Simulation summary

* Si₄As₂S₁₁ (C2): hybrid DFT (HSE06) calculated smallest direct gap 3.64 eV
* CaCuOBr (R-3m): DFT (r2SCAN) density ρ 3.90 g/cc, decomposition energy (negative if stable) 136 meV atom⁻¹, cohesion energy 4.30 eV per atom
* CuNbS3 (Pnma): r²SCAN+rVV10 maximum eigenvalue of the hole effective-mass tensor 6.16 mₑ, DOS effective mass m_d* for holes 2.81 mₑ, energy separation between the highest and second-highest valence bands at the VBM k-point 0.10 eV, closest approach in energy of the top valence band to the next lower band around the VBM 0.00 eV
* ZnPdF₆ (R-3): DFT (r2SCAN) cell volume per atom 12.1 Å^3/atom; vs experiment: volume 12.10 Å³/atom (diffraction)
* FeZrOF₅ (Cmc2₁): DFT-PBE net spin moment 0.00 Bohr magnetons per atom
* YPtAl (P-62m), compare: structure: RPBE against the same structure DFT-RPBE total energy minus that of the lower structure reported for this attempt 27 meV atom⁻¹
* K2PtCl6-type Rb₂HfCl₆: DFT (r2SCAN) net spin moment 0.00 Bohr magnetons per atom
* LiY5Mo2O12 (Cm): r²SCAN+U net spin moment 0.00 Bohr magnetons per atom